## tetragonal Br4HgSr in I41/a, No. 88
r2SCAN+rVV10 results
m_h* (ab plane): 3.3 m_e
c-axis hole mass m_h,c: 9.0 m_e

## YCuS2 in P3m1
r2SCAN shifted to the HSE06 gap results
long-wavelength index of refraction: 2.65
optical permittivity ε_opt: 7.00
index of refraction at 589 nm: 2.89
optical birefringence (λ → ∞): 0.027
Δn(589 nm): 0.052
direct-transition absorption onset at α = 1 × 10⁴ cm⁻¹: 3.04 eV

## tetragonal Ag2AlSn in P4/mmm, No. 123
DFT (r2SCAN) results
EFG V_zz (Sn): 9.38 ×10²¹ V/m²
Sn quadrupolar asymmetry parameter η_Q: 0.00

## tetragonal CaGe2Sr2 in P4/mbm, No. 127
DFT (r2SCAN) results
formation energy: -0.63 eV/atom

## Bi2CuF12 in P-1
r2SCAN+U+rVV10 results
EFG V_zz (Bi): 13.2 ×10²¹ V/m²
Bi quadrupolar asymmetry parameter η_Q: 0.59
magnitude of C_Q(Bi): 135 MHz
maximum bismuth nuclear quadrupole resonance (NQR) frequency: 21.9 MHz
EFG V_zz (Cu): 25.9 ×10²¹ V/m²
Cu quadrupolar asymmetry parameter η_Q: 0.82

## ThMn2Si2 in I4/mmm
DFT (r2SCAN) results
magnitude of C_Q(Mn): 15.8 MHz
maximum manganese nuclear quadrupole resonance (NQR) frequency: 4.74 MHz
EFG V_zz (Si): 3.17 ×10²¹ V/m²
Si quadrupolar asymmetry parameter η_Q: 0.00

## cubic CaO6Ra2Re in Fm-3m, No. 225
DFT (r2SCAN) results
volume: 15.2 Å³/atom

## tetragonal Pd3Sc2Zr in P4/mmm, No. 123
DFT (r2SCAN) results
ρλ along the worst axis: 14.8 ×10⁻¹⁶ Ω m²

## rhombohedral Bi2Se3
r2SCAN+rVV10 shifted to the HSE06 gap results
long-wavelength index of refraction: 4.06
optical permittivity ε_opt: 16.5
index of refraction at 589 nm: 5.50
optical birefringence (λ → ∞): 0.200
Δn(589 nm): 1.030
direct-transition absorption onset at α = 1 × 10⁴ cm⁻¹: 1.26 eV
measured: electronic permittivity 25.6 (in the basal plane, infrared reflectivity)

## monoclinic C7H8S in P21/c, No. 14
r2SCAN+rVV10 results
mean Bader charge on carbon atoms: -0.05 e
mean Bader charge on hydrogen atoms: 0.05 e
mean Bader charge on sulfur atoms: -0.01 e

## monoclinic Br6Na2Ru in P21/c, No. 14
r2SCAN+rVV10 results
energy above the convex hull: 0.0 meV/atom
cohesive energy (E_coh): 2.98 eV/atom
mass per unit volume: 4.36 g/cc

## orthorhombic Ga2La3Sc in Ibam, No. 72
DFT (r2SCAN) results
elastic constant C44: 11.3 GPa
elastic constant C55: 19.6 GPa
elastic constant C66: 18.6 GPa